First-principles data

Calculations on HfNiGe in F-43m (on the lattice of HfNiSn) with LDA yield a theoretical bandgap of 0.52 eV.

Calculations on cubic perovskite H3KMg (under uniaxial strain of -0.75% in the [111] direction) with PBE+D3(BJ) yield a theoretical bandgap of 2.65 eV.

With HSE06@PBE, we obtain for tetragonal CsAuCl3 perovskite in I4/mmm a theoretical bandgap of 1.09 eV.

Calculations on GaScIn2N4 (gallium scandium indium nitride) in No. 119 with r2SCAN+rVV10 yield a theoretical bandgap of 0.56 eV.

Calculations on 2H-CGe with PBEsol+D3(BJ) yield a theoretical bandgap of 2.44 eV.

With HSE06@PBE, we obtain for rock-salt CaS in Fm-3m (at 4 GPa) a theoretical bandgap of 3.34 eV. In experiments on CaS (Fm-3m) at ambient pressure, the band gap is 4.41 eV.

Calculations on PtCu3 intermetallic in No. 221 (under 9 GPa) with PBEsol yield a theoretical bandgap of 0.00 eV. In experiments on PtCu3 (ordered L1_2, Pm-3m) at ambient pressure, the band gap is 0 eV (metallic, no gap).

With GW (G₀W₀@PBE), we obtain for rock-salt CaSe (+2.4% biaxial strain in (001), no Poisson relaxation) a theoretical bandgap of 3.71 eV. As measured, unstrained CaSe (Fm-3m) has a band gap of 3.85 eV.

With HSE06, we obtain for SnSi3 (tin silicide) in No. 115 ((001) biaxial strain, ε = -0.75%) a theoretical bandgap of 0.69 eV.

With GW (G₀W₀@LDA), we obtain for zinc-blende InP in F-43m (-0.75% uniaxial strain along [001]) a theoretical bandgap of 1.23 eV. Experiment gives unstrained InP (F-43m) a band gap of 1.35 eV (300 K).

Calculations on cubic Li3Sb (under uniaxial strain of -1.6% in the [110] direction) with PBEsol+D3 yield a theoretical bandgap of 0.63 eV. In experiments on unstrained Li3Sb (β, Fm-3m), the band gap is 1.25 eV.

Calculations on KLi2Sb (potassium lithium antimonide) in No. 225 with PBEsol yield a theoretical bandgap of 1.45 eV.

With GW (G₀W₀@PBE), we obtain for zinc-blende AsGa in No. 216 (under uniaxial strain of +1.2% in the [110] direction) a theoretical bandgap of 1.11 eV. As measured, unstrained AsGa (zincblende, F-43m) has a band gap of 1.42 eV (300 K, spectroscopic ellipsometry).

With PBEsol, we obtain for stolzite (O4PbW) a theoretical bandgap of 3.07 eV. In experiments on it, the band gap is 3.9 eV (scheelite).

With PBE+D4, we obtain for rock-salt CsH a theoretical bandgap of 2.28 eV. As measured, it has a band gap of 4.4 eV (at zero pressure).

Calculations on CdZnS2 (cadmium zinc sulfide) in No. 115 with HSE06@PBE yield a theoretical bandgap of 2.49 eV.

With GW (G₀W₀@PBE), we obtain for ScAl2N3 in P3m1 (on the lattice of GaAl2N3) a theoretical bandgap of 4.00 eV.

Calculations on SnHfO4 (tin hafnium oxide) in No. 65 (at the lattice parameters of SnGeO4) with PBEsol yield a theoretical bandgap of 3.27 eV.

With PBE, we obtain for rock-salt InN in No. 225 (remark: doubtful: so small a gap may close between the k-points) a theoretical bandgap of 0.05 eV. When InN (phase not stated) is measured, the band gap is 0.7 eV (298 K, low doping, approximate).

Calculations on C54 TiSi2 in Fddd (-1.5% uniaxial strain along [010]) with PBE yield a theoretical bandgap of 0.00 eV. Measurements on unstrained TiSi2 (Fddd) find a band gap of 0 eV (a metal, no gap).

Calculations on antifluorite Li2S in Fm-3m (+2.4% biaxial strain in the (111) plane, other dimensions held) with GW (G₀W₀@PBE) yield a theoretical bandgap of 4.97 eV.

With PBEsol, we obtain for rock-salt BaTe in Fm-3m (at 1 GPa) a theoretical bandgap of 1.35 eV.

Calculations on rutile O2Sn (-3% biaxial strain in (001), no Poisson relaxation) with PBE0 yield a theoretical bandgap of 4.18 eV. As measured, unstrained O2Sn (P42/mnm) has a band gap of 3.3 eV (powder, diffuse-reflectance absorption edge).

With TPSS, we obtain for CoNiSi4 (cobalt nickel silicide) in No. 123 a theoretical bandgap of 0.00 eV.